DFT results

Task: estimate the r2SCAN result for intermetallic V4Fe3Ir4Be5 (space group P-43m, #215).
Answer: mean atomic volume 11 Å³ per atom

Q: What does r2SCAN give for intermetallic Hf3CoNi2Ga3 (space group P-62m, #189) (remark: the magnetic order is undecided)?
A: The maximum on-site magnetic moment is 0.87 Bohr magnetons, the magnetization is 0.00 T, the magnitude of the spin polarisation of the Fermi-level density of states is 0.0 % and the FM stabilisation energy against the most favourable competing order is -2 meV per magnetic atom.

Q: What does r2SCAN give for intermetallic YZnAl (space group Imma, #74)?
A: The mean atomic volume is 19 Å³ per atom.

Q: What does r2SCAN give for MgGeP2 (space group Pna21)?
A: The total magnetic moment per atom is 0.0 μB per atom.

Q: What does r²SCAN+U give for F5 K2 Mo1 Te1 (space group P-1, #2)?
A: The volumetric mass density is 3.57 g/cm3 and the energy relative to competing phases is 78 meV atom⁻¹.

Task: estimate the r²SCAN0 result for ordered Rb0.5Li0.5F (space group C2/c, #15).
Answer: calculated direct gap Eg^dir 9.92 eV, volumetric mass density 3.54 g/cm3 and energy relative to competing phases 3 meV atom⁻¹

Q: What does r2SCAN give for BaZnGe (barium zinc germanide) (space group P63/mmc, #194)?
A: The volumetric mass density is 5.52 g/cm3, the energy relative to competing phases is -51 meV atom⁻¹, the E_coh is 3.06 eV/atom and the N(EF) is 0.17 per eV per atom.

Task: estimate the HSE06 result for Na2Be2O3 (sodium beryllium oxide) (space group I213, #199).
Answer: calculated band gap 4.8 eV

Q: What does r2SCAN give for Mn2NiGe2 (space group Pnma)?
A: The ΔEf is -0.2 eV/atom.

Task: estimate the r²SCAN+U result for NaLiMn2O6 (space group C2/c) (remark: the magnetic order is undecided).
Answer: maximum on-site magnetic moment 1.54 Bohr magnetons, magnetization 0.39 T and FM stabilisation energy against the most favourable competing order 0.0 meV per magnetic atom

Task: estimate the r2SCAN result for Sr2CuWO6 (strontium copper tungsten oxide) (space group I4/m, #87).
Answer: current spin polarization along the optimal direction 0.0 %, max. AM spin splitting 0.00 eV and avg. altermagnetic splitting ΔE_avg 0.000 eV

Q: What does r2SCAN give for KTiCl3 (potassium titanium chloride) (space group Pnma, #62)?
A: The volumetric mass density is 2.49 g/cm3, the energy relative to competing phases is -13 meV atom⁻¹ and the E_coh is 3.88 eV/atom.

Q: What does DD-RSH-CAM with spin-orbit coupling give for SrMgSi (strontium magnesium silicide) (space group Pnma, #62)?
A: The calculated band gap is 0.3 eV.

Q: What does r²SCAN+U+V (U and V by linear response) give for CrClF2 (space group I41/amd) (element: Cr)?
A: The maximum local magnetic moment (r2SCAN+U+V) is 2.45 Bohr magnetons.

Q: What does r2SCAN give for B4 Ge1 Ta1 Ti2 (space group P3m1, #156)?
A: The mean atomic volume is 11 Å³ per atom.

Q: What does r²SCAN+rVV10 give for NaPt2InO6 (sodium platinum indium oxide) (space group R3, #146)?
A: The ΔEf is -1.1 eV/atom.

Task: estimate the r2SCAN result for intermetallic MoAu2 (space group Immm, #71).
Answer: total magnetic moment per atom 0.0 μB per atom

Task: estimate the HSE06 result for Ag2PtBr5 (space group P-1).
Answer: calculated direct gap Eg^dir 1.31 eV

Q: What does HSE06 give for BaLu2O4 (barium lutetium oxide) (space group Cmcm, #63)?
A: The calculated direct gap Eg^dir is 4.42 eV.

Task: estimate the r2SCAN result for RbCuNiF6 (rubidium copper nickel fluoride) (space group F-43m, #216).
Answer: mean atomic volume 13 Å³ per atom

Q: What does r2SCAN give for Sb1 Te1 Y1 (space group Pnma, #62)?
A: The volumetric mass density is 6.56 g/cm3, the energy relative to competing phases is 38 meV atom⁻¹ and the E_coh is 4.23 eV/atom.

Q: What does HSE06 give for ordered Cs0.75Li0.25Pb (space group Cmcm, #63)?
A: The calculated direct gap Eg^dir is 0.99 eV.

Task: estimate the HSE06 result for ordered LuI1.5Cl1.5 (space group R32, #155).
Answer: calculated direct gap Eg^dir 4.43 eV

Q: What does r2SCAN give for Cl3 O1 S1 (space group P1, #1)?
A: The total magnetic moment per atom is 0.0 μB per atom.

Task: estimate the HSE06 result for N4 Si2 W1 (space group P63/mmc, #194).
Answer: calculated direct gap Eg^dir 2.98 eV

Task: estimate the PBE result for C1 Fe2 O5 (space group Imm2, #44).
Answer: maximum on-site magnetic moment 3.33 Bohr magnetons, magnetization 0.00 T and FM stabilisation energy against the most favourable competing order -424 meV per magnetic atom

Q: What does r2SCAN give for X1-Gd2SiO5?
A: The mean atomic volume is 13 Å³ per atom.

Task: estimate the PBE result for delafossite AgCrO2.
Answer: calculated direct gap Eg^dir 1.03 eV
In experiments on it, the smallest direct gap is 2.9 eV (powder, diffuse reflectance).

Task: estimate the r2SCAN result for NaBa2CuO4 (space group I4/mmm).
Answer: ΔEf -2.0 eV/atom

Task: estimate the PBE+U result for Na2NiOsO6 (sodium nickel osmium oxide) (space group P21/c, #14).
Answer: volumetric mass density 5.68 g/cm3

Q: What does r²SCAN+D4 give for Bi2Zn3Te6 (bismuth zinc telluride) (space group P31m, #157)?
A: The ΔEf is -0.4 eV/atom.

Task: estimate the r2SCAN result for intermetallic Y2Co9Ni6Cu2 (space group P63/mmc, #194).
Answer: maximum on-site magnetic moment 1.88 Bohr magnetons, magnetization 0.87 T, magnitude of the spin polarisation of the Fermi-level density of states 44 % and FM stabilisation energy against the most favourable competing order 70 meV per magnetic atom